- ordered Si₀.₃₇₅Ge₀.₆₂₅ [Cm], under biaxial strain of +1% in the (001) plane: r²SCAN calculated minimum direct band gap 0.372 eV
- WSTe [P3̄m1], under biaxial strain of -2.25% in the (0001) plane: SevenNet-0+D3(BJ) (machine-learned potential) lowest q = 0 optical phonon frequency ν_opt (minus sign if imaginary) 24.21 cm⁻¹
- anhydrous magnesium chloride [Pmma]: PBE+D3(BJ) modulus of rigidity (Hill average) 8.29 GPa, VRH Young's modulus 21.98 GPa, total energy with respect to the R3̄m structure 145.8 meV atom⁻¹, Poisson's ratio ν_H in the Hill approximation 0.326
- gahnite (zinc aluminate), +2.4% equibiaxial strain in (001), other strain components zero: r²SCAN effective mass of electrons 0.35 m_e
- PdTa₂S₅Se, sheet, uniaxially strained by +3% along a shortest lattice vector: PET-OMAD-S (machine-learned potential) strain energy E_s 8.627 meV atom⁻¹, 2D uniaxial stress σ (positive in tension) 2.741 N/m
- MgZn2S2Se [P3m1]: PET-OMAD-S+D3(BJ) (machine-learned potential) lowest q = 0 optical phonon frequency ν_opt (minus sign if imaginary) 51.83 cm⁻¹
- MgTa2O6 [P-421m]: GGA-PBEsol effective mass of electrons 1.24 m_e
- Sn3GeO8 [C2/m], +3% biaxial strain in the (010) plane: GGA-PBEsol a 9.591 Å, lattice constant b 6.164 Å, cell length c 4.853 Å, calculated density 6.446 g/cc, mean nearest-neighbour distance 1.986 Å, minimum first-shell distance around Sn 2.034 Å
- GaAl₂As₂Sb [P3m1]: LDA C44 31.71 GPa, Poisson's ratio ν_H in the Hill approximation 0.271, estimated Vickers hardness (empirical correlation) 5.374 GPa, aggregate compressional wave velocity V_P 5.026 km/s, transverse sound velocity v_t of the polycrystalline aggregate 2.819 km/s, Θ_D (elastic) 321.9 K
- tetragonal zirconium(IV) oxide: PET-OMAD-S (machine-learned potential) cell volume per atom 11.1 Å³/atom; vs observed: volume = 11.16 Å³/atom (diffraction)
- glaserite-type K₁.₅Na₀.₅CrO₄, under biaxial strain of +2% in the (101̄0) plane: CHGNet 0.3.0 (machine-learned potential) strain energy E_s -1.965 meV atom⁻¹, mean biaxial stress (tension positive) 0.019 GPa
- CaGa₄O₇ [C2/c]: GGA-PBE (remark: doubtful) hole conductivity effective mass (directional harmonic mean) 1.774 m_e
- Ga₃ScO₆ [R32]: GGA-PBE (remark: doubtful) hole conductivity effective mass (directional harmonic mean) 1.933 m_e
- MnTi2O4 [Fd-3m], +3% uniaxial strain along [001]: PET-OMat-S (machine-learned potential) cell volume per atom 11.7 Å³/atom
- NbWMo2Se8 [P-6m2]: rev-vdW-DF2 formation energy from the elements -0.69 eV/atom
- CaCu₂O₂ [I4₁/amd], uniaxially strained by -0.8% along [110]: GGA-PBE (remark: doubtful) uniaxial tensile stress (negative in compression) -0.474 GPa
- cubic pyrochlore yttrium digermanate: GGA-PBEsol calculated minimum direct band gap 3.521 eV
- LiMg₇ [P6̄m2]: MACE-MPA-0 (machine-learned potential) cell volume per atom 22.4 Å³/atom
- ditantalum pentoxide [Pmmn], uniaxially strained by -0.75% along [010]: GGA-PBE hole conductivity effective mass (directional harmonic mean) 2.304 m_e, strain energy E_s 0.628 meV atom⁻¹, uniaxial tensile stress (negative in compression) -1.759 GPa
- CsCl-type LuIr: SevenNet-0 (machine-learned potential) cell volume per atom 18.9 Å³/atom; vs observed: volume = 18.46 Å³/atom (diffraction)
- CdHgZnTe₃ [Imm2]: Stillinger-Weber (force field) bulk modulus B 46 GPa
- germanium [Ia3̄]: GGA-PBE cell volume per atom 22.0 Å³/atom; vs observed: Ge (Fd-3m): volume = 22.63 Å³/atom (298 K, diffraction)
- IrPt2NiSi4 [Pm], -4.5% biaxial strain in the (001) plane, other dimensions held: GGA-PBEsol mean nearest-neighbour distance 2.322 Å, minimum first-shell distance around Ni 2.297 Å, longest Ni bond length in the first coordination shell 2.798 Å
- cubic caesium tin bromide [Pm3̄m], under biaxial strain of +1.2% in the (111) plane: PET-MAD-S 1.6 (machine-learned potential) strain energy E_s 0.887 meV atom⁻¹, mean biaxial stress (tension positive) 0.302 GPa
- ScBN2 [P-3m1]: GGA-PBEsol calculated density 4.237 g/cc, mean nearest-neighbour distance 1.927 Å, a 2.826 Å, cell length c 14.24 Å, B-site bond length averaged over the 6 nearest neighbours 1.909 Å
- Mg3Zn4O7 [R3m], R3m order with 14% unlike pairs: GGA-PBEsol configurational energy relative to the ordered R3m structure containing 29% unlike pairs 3.376 meV atom⁻¹
- GdFe₄Al₈ [I4/mmm], under biaxial strain of -1.6% in the (001) plane: MACE-MPA-0 (machine-learned potential) strain energy E_s 6.291 meV atom⁻¹, mean biaxial stress (tension positive) -4.422 GPa
- Ca3In2N4 [C2/c]: GGA-PBEsol effective mass of electrons 0.15 m_e
- MnVAsP [P3m1]: SevenNet-l3i5 (machine-learned potential) lowest q = 0 optical phonon frequency ν_opt (minus sign if imaginary) 150.5 cm⁻¹
- ordered Hf₀.₅Zr₀.₅N [P4/mmm]: LDA (remark: doubtful: it includes the strain energy of another functional's geometry) formation energy from the elements -2.18 eV/atom
- Ga8NAs4Sb3 [P3m1]: LDA density of states within about 0.4 eV of the Fermi energy 0.117 states/eV per atom
- alpha-quartz silicon(IV) oxide, under biaxial strain of -1.5% in the (112̄0) plane: non-SCC DFTB (tight binding) strain energy E_s 1.312 meV atom⁻¹, mean biaxial stress (tension positive) -1.145 GPa